DFT results

MoCoGaC [P6$_3$mc, No. 186] / HSE06 / Debye temperature (elastic): 517.3 K
Ta$_2$FeIr$_3$ [Cmmm, No. 65] / PBEsol / Debye temperature (elastic): 386.8 K
MnNi$_7$ [P4/mmm, No. 123] / MACE-MPA-0 (machine-learned potential) / Debye temperature (elastic): 494.3 K
CsHg2GaTe4 [I222], on the lattice of CsHg2InTe4 / PBEsol / Debye temperature (elastic): 101.4 K
InAlPSb [P-4m2, No. 115] / PBEsol / Debye temperature (elastic): 281.9 K / directionally averaged hole effective mass (harmonic mean): 0.135 m₀
Cu$_3$P$_2$O$_8$ [P-1, No. 2] / HSE06 (remark: not the ground state) / Debye temperature (elastic): 472.6 K
ScHgCuTe3 [Cm, monoclinic] / PBEsol / Debye temperature (elastic): 119.8 K
AlB$_4$N$_5$ [I-4, No. 82] / PBEsol / Debye temperature (elastic): 1529 K
ErNiSb [F-43m], on the lattice of ErNiBi / PBEsol / Debye temperature (elastic): 260.3 K
ZrTaTi$_6$ [Amm2, No. 38] / PBEsol / Debye temperature (elastic): 288.7 K
Ba$_2$OPo [P4/nmm, No. 129] / r²SCAN / Debye temperature (elastic): 170.8 K
Ga3AlAsBi3 [Pmm2] / r²SCAN / Debye temperature (elastic): 221.9 K
TaV2Ni6Hg3 [Cmmm] / PBEsol / Debye temperature (elastic): 295.2 K
WPtGe [Pnma] / r²SCAN / Debye temperature (elastic): 280.7 K
magnesium silicon nitride (MgSiN$_2$) [Cm, No. 8] / r²SCAN / Debye temperature (elastic): 873.5 K [experimental value: MgSiN2 (Pna21): Debye temperature = 900 K (polycrystal, from elastic constants)]
La$_2$Rh$_4$CoBi$_3$ [P-4m2, No. 115] / PBEsol / Debye temperature (elastic): 196.5 K
MgIn$_2$Se$_2$Te$_2$ [C2, No. 5] / r²SCAN / Debye temperature (elastic): 179.9 K
Li2Lu2Pd2SnSi [R3m] / PBEsol / Debye temperature (elastic): 306.7 K
MoPt$_3$ [Pm-3m, No. 221] / PBEsol / Debye temperature (elastic): 328.9 K
Pt$_5$Al$_3$ [Cmmm, No. 65] / PBEsol / Debye temperature (elastic): 321.7 K
MnPtCoAl [F-43m, No. 216] / PBEsol / Debye temperature (elastic): 395.6 K
Hg$_2$Mg$_5$S$_7$ [I-4m2, No. 119] / PBEsol / Debye temperature (elastic): 250.1 K
In$_5$Te$_6$ [C2/m, No. 12] / PBEsol / Debye temperature (elastic): 190.3 K
PdAgF$_4$ [C2/m, No. 12] / PBEsol / Debye temperature (elastic): 209.0 K